First-principles data

## H1 Na1 (Fm3̄m)
rev-vdW-DF2 results
atomic volume: 13.9 Å³ per atom
experiment: volume 14.53 Å³/atom (diffraction)

## Os1 P1 Te1 (P2₁/c), temperature: 300
r2SCAN results
largest eigenvalue of κ_lat (r2SCAN, phonon BTE, T = 300 K): 35.92 W m⁻¹ K⁻¹
direction-averaged phonon thermal conductivity of the isotopically pure crystal at 300 K from the Boltzmann transport equation with r2SCAN: 34.60 W m⁻¹ K⁻¹
four-phonon contribution to the total scattering rate of heat-carrying phonons at 300 K (BTE, r2SCAN): 2 %
κ-weighted median phonon MFP (r2SCAN, BTE, 300 K): 164.1 nm

## Co1 Ge2 H6 Mg6 (P3̄m1)
r2SCAN results
remark: the magnetic order is undecided
maximum local magnetic moment: 0.55 μB
saturation magnetic polarisation Js: 0.05 T
absolute value of the spin polarization at EF: 8 %
energy gain of the FM state over the most stable alternative spin configuration: 3 meV per magnetic atom

## ZrGeTe3Se (P21/m), temperature: 300, carriers: holes, doping: 18
phonons at Γ and the response to a field (r²SCAN+rVV10) results
εs (AMSET input): 18.0
effective POP energy: 19 meV

## Cd2 Cu1 Lu1 Se4 (R3m)
derived from HSE06 and from r²SCAN's bands fitted to HSE06's (with spin-orbit coupling) results
computed Eg (with SOC): 1.50 eV

## Be10 P2 Se7 (P3m1)
r²SCAN+rVV10 results
atomic volume: 16.0 Å³ per atom

## Au1 Si1 Y1 (P6₃/mmc)
r2SCAN results
rms electron velocity at the Fermi level: 4.66 10⁵ m/s

## Ba2PdCd (Amm2)
PBEsol with the coupling to phonons results
Sommerfeld coefficient: 9.99 mJ/(mol K²)

## Ac2 Ge1 I2 (R3̄m)
r²SCAN+rVV10 results
electron density-of-states effective mass: 2.46 m0
electron effective mass in the lightest direction: 0.32 m0
vertical energy gap from the conduction band edge to the next band up: 2.26 eV
density of states effective mass of holes mdh: 4.56 m0
minimum eigenvalue of the hole effective-mass tensor: 0.63 m0
highest hole effective mass in any crystal direction: 21.08 m0

## Be2 F8 Li1 Na3 (C2/c)
HSE06, on the structure from r²SCAN results
ε∞ (HSE06): 1.82

## Ag1 Ba1 Cu1 (Pmma)
PBE results
atomic volume: 27.9 Å³ per atom

## rock-salt SnAs
isotropic Eliashberg theory in r²SCAN results
superconducting Tc within the isotropic approximation to Eliashberg theory: 1.6 K
experiment: superconducting temperature 3.5 K (NaCl structure)

## 1H-CaAlSi
r2SCAN results
plasma energy (minimum over polarisation directions): 3.56 eV
solar-weighted absorptance of a planar surface: 55 %
quasi-static Q_LSPR (−ε1/ε2) at 300 nm: 0.41
reflectivity R(λ = 300 nm): 57 %
luminous transmittance in daylight (10 nm film): 43 %
variation of reflectance R with polarisation at 300 nm: 25 points

## NaEuPt6B2 (P6/mmm)
r2SCAN results
remark: the magnetic order is undecided
net magnetization: 0.00 μB/atom

## C1 Fe2 Si1 Th1 (Cmcm)
r2SCAN results
maximum local magnetic moment: 2.09 μB
saturation magnetic polarisation Js: 0.00 T
absolute value of the spin polarization at EF: 0.0 %
energy gain of the FM state over the most stable alternative spin configuration: -104 meV per magnetic atom

## Ca1 I1 S2 Sb1 (C2/m)
r²SCAN+rVV10 results
atomic volume: 28.3 Å³ per atom

## Ba1 Nb1 O6 Ta1 (P1̄)
r2SCAN results
atomic volume: 13.9 Å³ per atom

## Bi1 Na1 O6 Ti2 (Pc)
r2SCAN results
heat of formation: -2.65 eV atom⁻¹

## Rb2LiYBr6 elpasolite (Fm-3m)
r2SCAN results
heat of formation: -2.04 eV atom⁻¹

## Ag1 Ca1 Sb1 (Pnma)
HSE06 results
net magnetization: 0.00 μB/atom

## F6 Li2 Sn1 (P3̄1m)
r²SCAN+rVV10 results
total (electronic + ionic) dielectric constant: 6.5

## Li6 O6 U1 (R3̄m)
r2SCAN results
total (electronic + ionic) dielectric constant: 6.6

## Bi2 Br1 Li1 Sr1 (P4/nmm)
r²SCAN+rVV10 results
theoretical density: 6.83 g/cc
formation energy ΔEcp relative to the most competing phases: 40 meV per atom
atomization energy per atom: 3.12 eV atom⁻¹
DOS at EF: 0.28 per eV per atom

## Au1 Br3 (P2₁/c)
r²SCAN+rVV10 results
atomic volume: 30.1 Å³ per atom